Calculated properties

Task: estimate the LDA result for Mg4Zn3O7 in R-3m (+0.75% uniaxial strain along [0001]).
Answer: calculated minimum vertical band gap 2.607 eV

Q: What does GW (G0W0@PBE) give for InGaAlP3 in Imm2 (+3% biaxial strain in the (001) plane)?
A: The calculated minimum vertical band gap is 1.799 eV.

Task: estimate the revTPSS result for BaClF in F-43m.
Answer: calculated minimum vertical band gap 6.598 eV

Task: estimate the HSE06 result for Bi2MgS6Ti in R3.
Answer: calculated minimum vertical band gap 1.633 eV

Task: estimate the HSE06@PBE result for Ge3N8Si3 in P-6 (+1% strain applied along the [0001] axis).
Answer: calculated minimum vertical band gap 4.702 eV

Task: estimate the HSEsol result for C3Si2Ti in I-4m2 ((001)-plane biaxial strain: +2%, cell clamped out of plane).
Answer: calculated minimum vertical band gap 1.684 eV

Q: What does HSE06+D3(BJ) give for Cd8S7Se in P3m1?
A: The calculated minimum vertical band gap is 1.877 eV.

Q: What does PBE0 give for ScAl3O6 in R3?
A: The calculated minimum vertical band gap is 7.941 eV.

Q: What does PBE+D3(BJ) give for cubic barium dichloride?
A: The calculated minimum vertical band gap is 5.659 eV.

As measured, Si (Cmcm) has a smallest direct gap of 1.51 eV (single crystal, optical absorption).
Q: What does HSE06@PBE give for open-framework Si (Si24) in Cmcm?
A: The calculated minimum vertical band gap is 1.136 eV.

Q: What does HSE06@PBE give for AgBrClNa in R3m?
A: The calculated minimum vertical band gap is 3.636 eV.

Task: estimate the PBEsol result for Ge5Si3 in P3m1.
Answer: calculated minimum vertical band gap 0.381 eV

Q: What does LDA give for CaO6PbTi2 in P4/mmm?
A: The calculated minimum vertical band gap is 1.552 eV.

When unstrained GaN (wurtzite, P63mc) is measured, the band gap is 3.4 eV (at Γ).
Task: estimate the PBE result for wurtzite gallium(III) nitride in P6_3mc (-0.5% strain applied along the [11-20] axis).
Answer: calculated minimum vertical band gap 1.702 eV

Q: What does HSEsol give for Al2AsInP2 in P3m1 (applied [1-100]–[11-20] shear of +1.12%)?
A: The calculated minimum vertical band gap is 1.615 eV.

Task: estimate the HSE06@PBE result for Li8O6Zr in R-3 (applied [11-20]–[1-100] shear of +5.4%).
Answer: calculated minimum vertical band gap 7.131 eV

Q: What does HSE06 give for yttrium orthoscandate in R3c (in the YLuO3 lattice)?
A: The calculated minimum vertical band gap is 6.090 eV.

Task: estimate the HSE06@PBE result for H4Li2Pd in I4/mmm (+1.5% (001) biaxial strain).
Answer: calculated minimum vertical band gap 3.300 eV

Q: What does r²SCAN give for Ba3O9Ti2Zr in Cmm2 (+0.8% (100) biaxial strain)?
A: The calculated minimum vertical band gap is 2.804 eV.

Task: estimate the HSE06 result for Al2InN3 in P-3m1.
Answer: calculated minimum vertical band gap 2.754 eV

Task: estimate the HSE06 result for KLu2RbS4 in C2/m.
Answer: calculated minimum vertical band gap 3.438 eV

Q: What does LDA (VWN) give for Se3TeW2 in P3m1?
A: The calculated minimum vertical band gap is 1.126 eV.

Q: What does HSE06@PBE give for In4TeSeS2 in Pm (-2.25% biaxial strain in the (001) plane, other dimensions held)?
A: The calculated minimum vertical band gap is 1.802 eV.

As measured, BN (hexagonal (layered), P63/mmc) has a smallest direct gap of 6.42 eV (film, 300 K, photocurrent excitation spectroscopy).
Task: estimate the GW (G0W0@PBE) result for c-boron nitride.
Answer: calculated minimum vertical band gap 10.95 eV